DFT results

wurtzite-stannite Cu$_{2}$CdSiS$_{4}$
functional: HSE06, with r²SCAN's spin-orbit correction
calculated energy gap of the cell's light-absorbing material: 2.37 eV
experiment: band gap 2.45 eV (wurtz-stannite, 300 K, indirect)

CaMgSi [Pnma]
functional: r²SCAN+rVV10
ΔE$_{f}$: -0.51 eV/atom

(211)-oriented cubic NiSn$_{2}$ surface [Fm-3m, No. 225], spin-paired calculation
functional: r²SCAN
work function: 4.46 eV

monoclinic ordered Ga$_{0.25}$Al$_{0.75}$N [Pm, No. 6]
functional: r²SCAN
calculated energy gap: 4.15 eV
experiment: Ga0.25Al0.75N (alloy, wurtzite, P63mc): band gap 5.25 eV (film, 300 K, deep-UV photoluminescence)

trigonal MnFe$_{4}$Ga [P3m1, No. 156]
functional: r²SCAN
G-modulus: 68 GPa
modulus of elasticity: 176 GPa

perovskite YVO$_{3}$ [Pnma, No. 62]
functional: r²SCAN+U+rVV10
G-modulus: 95 GPa
modulus of elasticity: 247 GPa

orthorhombic Mn$_{2}$SiB$_{2}$ [Cmmm, No. 65]
functional: r²SCAN
volume: 9.1 Å³ per atom

(20-1)-oriented monoclinic Y$_{5}$Au$_{2}$ surface [C2/c, No. 15]
functional: r²SCAN
work function: 3.30 eV

orthorhombic RbZnScTe$_{3}$ [Cmcm, No. 63]
functional: r²SCAN+rVV10
volume: 31.7 Å³ per atom

monoclinic Na$_{2}$ZnGeO$_{4}$ [Pc, No. 7]
functional: r²SCAN
clamped-ion permittivity ε$_{∞}$ computed with the r2SCAN functional: 2.88

triclinic TiSn$_{4}$O$_{10}$ [P-1, No. 2]
functional: a photovoltaic cell's simulation (drift-diffusion, with HSE06's gap and AMSET on r²SCAN's bands)
power conversion efficiency under 405 nm laser illumination: 0.00 %

cubic Fe$_{4}$Co$_{8}$GaSi$_{3}$ [Pm-3m, No. 221]
functional: r²SCAN
G-modulus: 121 GPa
modulus of elasticity: 308 GPa